Calculated properties

crystal  symmetry  case  functional  remark  calculated band-gap energy [eV]  experiment
CrSbS3  Pnma, no. 62  (001) surface plane, 6.3 Å thick film  mBEEF  -  1.47  bulk CrSbS3 (Pnma): band gap = 0.9 eV (resistivity against temperature)
RbCO  Fmmm, no. 69  -  HSE12  -  3.76  -
RuRh2Ga3  P4/mmm, no. 123  (101) surface plane, 8.5 Å thick film  MS1  -  0.00  -
ScPb  Pnma, no. 62  -  HSE12s  -  0.00  -
Ni3Te2Se4  C2/m  -  HSE03  -  0.00  -
tetragonal CeC2  -  -  DFT-HSE06  -  0.00  band gap = 0 eV (CaC2 type, metallic, no gap)
ordered Ga0.4Al0.6N  C2/m, no. 12  -  DFT-r2SCAN  -  3.14  Ga0.4Al0.6N (alloy, wurtzite, P63mc): band gap = 4.72 eV (film, 295 K, optical transmission)
Ta8Pt  Fmmm, no. 69  (001) surface plane, 20.5 Å thick film  DFT-HSE06  -  0.00  -
Hf2TaSe6  R-3  sheet, 4 layers  HSEsol  -  0.00  -
ordered In0.2Ga0.8P  R3m, no. 160  (11-20) surface plane, 5.9 Å thick film  DFT-HSE06  -  1.04  -
Co4ZnGa3  P4/mmm, no. 123  (110) surface plane, 4.0 Å thick film  DFT-PBEsol  -  0.00  -
La2Al2Se  -  slab model of the (11-20) surface, roughly 9 angstroms thick, using the ordered phase's crystallographic axes  DFT-HSE06  -  0.00  -
TiVO4  P21/m, no. 11  (010) surface plane, 7.3 Å thick film  HISS  -  3.35  -
V2WCr3  Cmmm, no. 65  (100) surface plane, 4.1 Å thick film  DFT-HSE06  -  0.00  -
Rh5NiAl4  P4/mmm, no. 123  -  DFT-HSE06  -  0.00  -
YCuIn  P-62m, no. 189  -  DFT-PBEsol  -  0.00  -
CaMg3O8  R-3, no. 148  -  DFT-r2SCAN  -  3.69  -
Cd3Se2Te  Imm2, no. 44  (010) surface plane, 13.2 Å thick film  DFT-r2SCAN  -  1.38  -
Fe3CoNi3  R3m, no. 160  -  PBEsol+DMFT  -  0.00  -
NiAl5  P4/mmm  (110) surface, 7.9 Å film  DFT-HSE06  -  0.00  -
AuAlS2  P2/c, no. 13  (110) surface plane, 12.6 Å thick film  HISS  -  1.96  -
Sr2SeBr2  R-3m, no. 166  -  HSE12  -  4.74  -
MgNi2Ga  P4/mmm, no. 123  -  HISS+SOC  -  0.00  -
CuNbO3  P-1, no. 2  -  HISS  -  2.85  CuNbO3 (monoclinic, C2/m): band gap = 2.0 eV
ordered Cd0.4Hg0.4Zn0.2Te  I-4m2, no. 119  -  BEEF-vdW  doubtful: the gap is so narrow that the bands may be crossed or inverted  0.09  -
IrAsTe  Pca21, no. 29  (010) surface plane, 6.2 Å thick film  r²SCAN+D3(BJ)  -  0.95  -
Ta2VFe  P4/mmm, no. 123  (110) surface plane, 8.7 Å thick film  DFT-PBEsol  -  0.00  -
Hf2RhZn  P4/mmm, no. 123  (110) surface plane, 11.6 Å thick film  DFT-PBEsol  -  0.00  -
Au4Sn  I4/m, no. 87  -  HISS  -  0.00  -
Tl2PdClBr3  Amm2, no. 38  (010) surface plane, 20.2 Å thick film  HISS  -  2.66  -
PtAu  Cmmm  (100) surface, 6.9 Å film  DFT-HSE06  -  0.00  bulk Au0.5Pt0.5 (alloy): band gap = 0 eV (metallic, no gap)
UPO4Cl  Cmcm  (001) surface, 3.5 Å film  DFT-HSE06  -  3.24  -